Computed values

| Formula | Symmetry | System | Theory | Remark | Result | experiment |
|---|---|---|---|---|---|---|
| calcium carbodiimide | R-3m | -2.4% strain applied along the [11-20] axis | PET-OMat-S (machine-learned potential) | - | cell volume per atom 15 Å³ per atom | unstrained CaCN2 (R-3m): volume 14.54 Å³/atom (diffraction) |
| Mn3SnC | Pm-3m | - | PBE | - | computed energy band gap 0.0 eV | band gap 0 eV (a metal, no gap) |
| ordered Mg0.5Zn0.5O | P3m1 | +2% strain applied along the [0001] axis | PBE | - | hole eff. mass (directional harmonic avg.) 0.942 mₑ | - |
| hexagonal cadmium(II) telluride | - | - | PBEsol | - | computed energy band gap 0.7 eV | CdTe (P63mc): band gap 1.47 eV (film, UV-Vis absorption) |
| Li2MgSi2O6 | R-3 | - | PBE | - | formation energy per atom -2.4 eV atom⁻¹ | - |
| ordered Sn0.5Ge0.5Se | Pmc21 | using the SnGeS2 cell parameters | SCAN | doubtful: the gap is so narrow that the bands may be inverted | effective mass of electrons 0.16 mₑ | - |
| Pb2SnTiO6 (lead tin titanium oxide) | R3m | - | GW (G₀W₀@PBE) | - | computed smallest direct gap 3.709 eV | - |
| Ba2PbHf3O9 (barium lead hafnium oxide) | P4/mmm | - | MACE-MPA-0 (machine-learned potential) | - | C44 83.31 GPa; Poisson's ratio (Voigt–Reuss–Hill average) 0.265; speed of sound (longitudinal, polycrystalline) 5.745 km/s; transverse sound velocity v_t of the polycrystalline aggregate 3.248 km/s; Debye temperature from elastic wave velocities 439.0 K | - |
| YReSi (yttrium rhenium silicide) | P4/nmm | - | PBEsol | - | cell volume per atom 19 Å³ per atom | - |
| Ca5Fe17Ge8 (calcium iron germanide) | Amm2 | - | PBE | - | formation energy per atom -0.1 eV atom⁻¹ | - |
| K3TaO8 (potassium tantalum oxide) | I-42m | - | PBEsol | - | lattice parameter along the a axis 6.782 Å; lattice parameter c 7.775 Å; crystallographic density D_x 3.958 g/cm3; mean nearest-neighbour (NN) spacing 1.837 Å | a = 6.79, c = 7.9 Å (K3CrO8 type) |
| AgAu3O8 (silver gold oxide) | Amm2 | - | PBE+D3(BJ) | - | cell volume per atom 14 Å³ per atom | - |
| intermetallic Mg2Co | P6222 | - | MACE-MPA-0 (machine-learned potential) | - | cell volume per atom 17 Å³ per atom | - |
| In4As3N | P-43m | - | MACE-MPA-0 (machine-learned potential) | - | cell volume per atom 25 Å³ per atom | - |
| MgAl2S4 | Fd-3m | - | PBEsol | - | lattice parameter along the a axis 10.16 Å; crystallographic density D_x 2.614 g/cm3; mean nearest-neighbour (NN) spacing 2.415 Å; minimum first-shell distance around Al 2.425 Å; longest Al–neighbour distance in the first coordination sphere 2.425 Å | - |
| CaCdAsI | Pmm2 | - | PBE+D4 | - | cell volume per atom 38 Å³ per atom | - |
| scheelite-type zirconium(IV) silicate | - | biaxial ε_∥ = +0.5%, (001) plane | WC | - | computed energy band gap 4.0 eV | unstrained ZrSiO4 (amorphous): band gap 6.0 eV |
| CoTaO4 (cobalt tantalum oxide) | I41md | - | PBE+U | - | formation energy per atom -2.4 eV atom⁻¹ | - |
| Rb2SeCl3I3 | R3m | P = 6 GPa | PBEsol | - | lattice parameter along the a axis 7.123 Å; lattice parameter c 16.89 Å; crystallographic density D_x 4.947 g/cm3; mean nearest-neighbour (NN) spacing 2.738 Å; minimum first-shell distance around Cl 2.454 Å; longest Cl–neighbour distance in the first coordination sphere 2.454 Å | - |
| InGa2As3 (indium gallium arsenide) | P3m1 | biaxial ε_∥ = +0.8%, (10-10) plane | vdW-DF-C09 | doubtful: the gap is so narrow that the bands may be crossed or inverted | computed smallest direct gap 0.067 eV | - |
| Ag3Sb | Pmmn | +2% biaxial strain in the (010) plane | CHGNet 0.3.0 (machine-learned potential) | - | cell volume per atom 20 Å³ per atom | unstrained Ag3Sb (Pmmn): volume 19.03 Å³/atom (diffraction) |
| Hf2WVO8 | Cmmm | - | LDA | - | magnetic moment per atom 0.2 μ_B/atom | - |
| Cr3FeO6 (chromium iron oxide) | R3 | - | mBJ | - | largest local spin magnetic moment μ_spin 4.109 Bohr magnetons | - |
| carborundum | P3m1 | P = 2 GPa | rev-vdW-DF2 | - | computed energy band gap 0.0 eV | SiC (4H, P63mc) at ambient pressure: band gap 3.27 eV |
| Ho2GdNi2Ga9 | Immm | - | PBE+U | - | cell volume per atom 18 Å³ per atom | - |
| Au4PF | P-43m | - | PBEsol | - | crystallographic density D_x 10.59 g/cm3; mean nearest-neighbour (NN) spacing 2.201 Å; lattice parameter along the a axis 5.084 Å; mean P-site bond distance (CN = 4) 2.201 Å | - |
| C5SiN8 | I-4 | - | PET-OMat-S (machine-learned potential) | without LO-TO splitting | highest phonon wavenumber at q = 0 (without LO–TO splitting) 1519 cm^-1 | - |
| Ta2HfNbCo6Ga2 | P3m1 | - | MACE-MPA-0 (machine-learned potential) | - | cell volume per atom 13 Å³ per atom | - |
| hcp rhenium | P63/mmc | biaxial ε_∥ = +3%, (11-20) plane | EAM (force field) | - | strain energy 53.69 meV per atom; mean in-plane stress σ_∥ (positive = tensile) 19.34 GPa | - |
| TaNb2P3 (tantalum niobium phosphide) | P2/m | - | PET-OMat-S (machine-learned potential) | - | K_0 163 GPa | - |
| intermetallic PtCuAl | F-43m | - | LDA | without LO-TO splitting | highest phonon wavenumber at q = 0 (without LO–TO splitting) 282 cm^-1 | - |
| TiBiSc2O6 | R3 | on the lattice of TiBiFe2O6 | LAK | - | magnetic moment per atom 0.1 μ_B/atom | - |